Computed values

PtHf2Se4Te2 [#8], 2D sheet, 1 layer by DFT (LDA) (remark: doubtful: the gap is so narrow that the bands may be crossed or inverted) → calculated smallest direct gap 0.161 eV
CuFrO [#63], (100) surface, 6.1 Å film by DFT-HSE06 → calculated smallest direct gap 1.572 eV
LiMgN [F-43m] by sX-LDA → calculated smallest direct gap 3.159 eV [observed: LiMgN (alloy, Fm-3m): band gap = 3.2 eV (photoacoustic spectroscopy)]
Ba2PI [#166] by r²SCAN+SOC → calculated smallest direct gap 1.549 eV
Zn2NI [#62], (100) surface, 9.5 Å film by DFT-PBEsol → calculated smallest direct gap 1.404 eV
LaRbSe2 [#166], (11-20) surface, 4.4 Å film by DFT-HSE06 → calculated smallest direct gap 3.499 eV
Na2KSb [#225], (110) surface, 10.9 Å film by HISS → calculated smallest direct gap 1.194 eV [observed: Na2KSb (cubic, AlCu2Mn type, Fm-3m): band gap = 1.0 eV (p-type)]
LiBaBi [P4/nmm], (100) surface, 7.5 Å film by WC → calculated smallest direct gap 0.872 eV
SnRbCl3 [#38], (010) surface, 11.4 Å film by DFT-HSE06 (remark: doubtful: the cells may differ in a second way, such as a distortion that only some of them made, so their differences needn't come from the stated change) → calculated smallest direct gap 3.151 eV
SnSSe [#12], 2D sheet, 2 layers by HSE06+D3 → calculated smallest direct gap 1.758 eV, hole mass (harmonic mean over directions) 0.363 m_e
ZrMgN2 [#62], (001) surface, 11.1 Å film by DFT-HSE06 → calculated smallest direct gap 2.506 eV
ZrGe2O6, (10-11)-cut slab, about 12 Å thick (on the ordered crystal's own axes), with Se for the outermost O by DFT-PBEsol → calculated smallest direct gap 2.308 eV
TlNaO2 [#141] by DFT-HSE06 → calculated smallest direct gap 2.904 eV
MgHg3SeTe3 [R3m], (11-20) surface, 9.1 Å film by WC → calculated smallest direct gap 1.201 eV
HgSr2AsSb [#36] by DFT-HSE06 → calculated smallest direct gap 0.425 eV
TeSe2 [#5], 2D sheet, 5 layers by HISS → calculated smallest direct gap 2.042 eV